Task: estimate the DFT-LDA result for NbV (space group Pm-3m).
Answer: bulk elastic modulus 198 GPa
In the lab, NbV (alloy, Im-3m) shows a bulk modulus of 153.8 GPa (from elastic constants measured by in-situ neutron diffraction).